Computed values

TiSiC2 in P63mc
functional: DFT (PBEsol)
V/N: 12 Å^3/atom

GeSi3O8 in P3
functional: DFT (PBE)
V/N: 16 Å^3/atom

monoclinic PbCu2O2 in C2/c, No. 15
functional: DFT (PBEsol)
V/N: 15 Å^3/atom
experimental value: volume 15.08 Å³/atom (diffraction)

tetragonal TiSnPb2O6 in P4mm, No. 99
functional: DFT (PBE)
V/N: 14 Å^3/atom

tetragonal CaGe2 in I4/mmm, No. 139
functional: DFT-LDA
V/N: 21 Å^3/atom

cubic HgTe in F-43m, No. 216
functional: Stillinger-Weber (force field)
V/N: 34 Å^3/atom
experimental value: volume 34.01 Å³/atom (diffraction)

MgInAlO4 in R3m, at 4.5 GPa
functional: MACE-MPA-0 (machine-learned potential)
V/N: 11 Å^3/atom

TaMoN2 in P4/mmm
functional: DFT (PBEsol)
V/N: 10 Å^3/atom